| compound | space group | case | method | remark | result | experimental value |
|---|---|---|---|---|---|---|
| Hg3SnF6 | R-3 | - | rev-vdW-DF2 | - | cell volume per atom 18.2 Å³ per atom | - |
| CaTa4O11 | P6322 | (11-22) surface | DFT-r2SCAN | - | γ_surf 1.31 J m-2 | - |
| Cs₂NbO₂N | Pnma | - | r²SCAN+rVV10 | - | crystallographic density Dx 4.67 g cm⁻³; decomposition energy (negative if stable) 3 meV/atom; cohesive energy of the solid 5.10 eV per atom | - |
| Zr₁₁Ga₅ | Amm2 | - | DFT-r2SCAN | - | calculated bandgap energy 0.00 eV | - |
| WOI₃ | Immm | - | r²SCAN+rVV10 | - | min. optical phonon freq. 30 cm-1; highest Γ-point phonon frequency including LO–TO splitting 663 cm-1 | - |
| nickel(III) fluoride | R-3 | - | r²SCAN+U | - | calculated bandgap energy 1.41 eV | - |
| elpasolite-type Cs₂AgInF₆ | - | - | DFT-HSE06 | without LO-TO splitting | highest-frequency Γ mode without LO–TO splitting 491 cm-1 | - |
| Th₂Tc₃Al | P6₃/mmc | - | DFT-r2SCAN | - | ΔHf -0.27 eV per atom | - |
| TaMoTc₂ | Fm-3m | - | DFT-r2SCAN | - | calculated bandgap energy 0.00 eV | - |
| calcium pyroniobate | Cc | - | DFT-HSE06 | - | ΔHf -2.99 eV per atom | Ca2Nb2O7 (P21): formation enthalpy -3346 kJ/mol (298.15 K) |
| alpha-cristobalite gallium(III) phosphate | - | - | r²SCANh | - | cell volume per atom 14.0 Å³ per atom | volume 13.89 Å³/atom (diffraction) |
| potassium trifluorostannate(II) | R3c | - | DFT-PBEsol | - | maximum energy harvesting figure of merit e31,f²/ε 12.5 GPa | - |
| Cs3Zr4Se8 | Pm | - | r²SCAN+rVV10 | - | intermediate plasma frequency ωp normalized to the smallest ωp 6.4 | - |
| K2Ta2NiAs4 | C222 | - | r²SCAN+rVV10 | - | static k value 16.6 | - |
| RbSn₂Cl₅ | I4/mcm | - | DFT-r2SCAN | - | high-frequency relative permittivity 3.93 | - |
| Li₄Mg₂AlSi | P3m1 | - | DFT-r2SCAN | - | calculated bandgap energy 0.00 eV | - |
| KTlCl2 | I4/mmm | - | r²SCAN+rVV10 | - | static k value 17.1 | - |
| Ba₃CaF₈ | Pm-3m | - | DFT-HSE06 | - | calculated smallest valence-to-conduction band separation at the same k-point 8.11 eV | - |
| ScIrSn | Pnma | - | DFT-r2SCAN | - | magnetic moment 0.00 Bohr magnetons per atom | - |
| CdSnI4 | Pmma | - | optB86b-vdW | - | magnetic moment 0.00 Bohr magnetons per atom | - |
| bismuth orthoborate | R-3c | - | r²SCAN, averaged at 300 K | - | average hole effective mass 0.78 mₑ | - |
| MgIn₂F₄ | I4/mmm | - | DFT-r2SCAN | - | crystallographic density Dx 4.74 g cm⁻³; decomposition energy (negative if stable) 115 meV/atom; cohesive energy of the solid 4.03 eV per atom | - |
| Sr₂BiTaO₆ | P2₁/c | - | a calculation of effective masses (r²SCAN on HSE06's structure, without spin-orbit coupling) | - | magnitude of the exchange splitting of the valence band edge 0.00 eV | - |
| Na₂Sr₂Ti₄VSi₂O₁₆(PO₄) | Pc | - | DFT-r2SCAN | - | bulk modulus B 67 GPa | - |